Computed values

Task: estimate the mBEEF result for Ca2Co3As4 [P4mm].
Answer: energy of formation -0.66 eV per atom

Task: estimate the r²SCAN+D3(BJ) result for C3H3FN2O3 [P21/m].
Answer: energy of formation -0.26 eV per atom

Q: What does r²SCAN-L give for NbIr2 [Fd-3m]?
A: The energy of formation is -0.22 eV per atom.

Q: What does GGA-PBEsol give for Hf3TaC4 [Pm-3m]?
A: The energy of formation is -0.97 eV per atom.

Task: estimate the GGA-PBEsol result for Pb3Zn3Se5Te [P3m1].
Answer: energy of formation -0.40 eV per atom

Q: What does LDA give for Fe6PtPdIr2 [P4mm] (remark: not the ground state; doubtful: it includes the strain energy of another functional's geometry)?
A: The energy of formation is 0.01 eV per atom.

Task: estimate the GGA-PBEsol result for CaLaGaSi [Amm2].
Answer: energy of formation -0.64 eV per atom

Task: estimate the PET-MAD-S 1.6 (machine-learned potential) result for Mg2Zn4SSe5 [Cm].
Answer: energy of formation -1.10 eV per atom

Experimentally, Pd2In3 (P-3m1) has a formation enthalpy of -285 kJ/mol, or -0.5908 eV/atom (300 K, high-temperature direct drop calorimetry).
Q: What does HSE06 give for Pd2In3 [P63/mmc]?
A: The energy of formation is -0.50 eV per atom.

Q: What does vdW-DF give for RhTeBr [P3m1]?
A: The energy of formation is -0.55 eV per atom.

Task: estimate the PET-MAD-S 1.6 (machine-learned potential) result for Sc5AsTe4 [Immm].
Answer: energy of formation -1.38 eV per atom

Q: What does SevenNet-l3i5 (machine-learned potential) give for gamma′-TaCo3?
A: The energy of formation is -0.27 eV per atom.

Q: What does r²SCAN give for RhPdNi2Ge2 [P4mm]?
A: The energy of formation is -0.45 eV per atom.

Experiment gives CsUF6 (R-3) a formation enthalpy of -2739 kJ/mol (298.15 K, solution calorimetry).
Task: estimate the SevenNet-0 (machine-learned potential) result for CsUF6 [R-3].
Answer: energy of formation -3.44 eV per atom

Q: What does LDA give for SrLi4Ge3 [P4/mmm] (remark: doubtful: it includes the strain energy of another functional's geometry)?
A: The energy of formation is -0.33 eV per atom.

Q: What does r²SCAN give for Ga2AlAs2Sb [P3m1]?
A: The energy of formation is -0.37 eV per atom.

Q: What does LDA give for HfScZn4 [P63mc] (remark: doubtful: it includes the strain energy of another functional's geometry)?
A: The energy of formation is -0.28 eV per atom.

Q: What does r²SCAN give for Ir2AlB [Cmcm]?
A: The energy of formation is -0.61 eV per atom.

Q: What does SevenNet-0 (machine-learned potential) give for Rh5NiCu4 [P3m1]?
A: The energy of formation is 0.05 eV per atom.

Q: What does r²SCAN give for NaInBi [P1]?
A: The energy of formation is -0.31 eV per atom.

Task: estimate the HSE06 result for Sr2Y2O4IBr [P4mm].
Answer: energy of formation -2.98 eV per atom

Task: estimate the TM result for Ca2Ir4ZnGa3 [P-4m2] (remark: doubtful: the cell isn't fully relaxed).
Answer: energy of formation -0.42 eV per atom

Q: What does PET-OMat-S (machine-learned potential) give for NbCo4Mo5 [P4/mmm] (remark: doubtful: it relaxed to a cell whose proportions differ from the given one's by over 8%)?
A: The energy of formation is 0.19 eV per atom.

Task: estimate the GGA-PBEsol result for Cs2Sr2PAs [P4mm].
Answer: energy of formation -0.78 eV per atom

Task: estimate the SevenNet-0 (machine-learned potential) result for Lu3ScO6 [R-3].
Answer: energy of formation -3.70 eV per atom

Task: estimate the r²SCAN result for Hg4Se2STe [I-42m] (remark: doubtful).
Answer: energy of formation -0.21 eV per atom

Q: What does HSE06 give for Co2Pd2Ni [I4mm] (remark: doubtful: it includes the strain energy of another functional's geometry)?
A: The energy of formation is -0.09 eV per atom.

Q: What does r²SCAN+SOC give for PdAuGa2 [P4/mmm]?
A: The energy of formation is -0.28 eV per atom.

Task: estimate the OFR2 result for NbW2Pt2Al4 [C222] (remark: doubtful: it includes the strain energy of another functional's geometry).
Answer: energy of formation -0.20 eV per atom

Q: What does r²SCAN give for Nb2V2CN3 [Cmmm]?
A: The energy of formation is -1.03 eV per atom.

Q: What does r²SCAN give for RbAu2PSe4 [I222]?
A: The energy of formation is -0.44 eV per atom.

Q: What does rev-vdW-DF2 give for Bi4Sc4Se8TeS3 [Pm]?
A: The energy of formation is -1.03 eV per atom.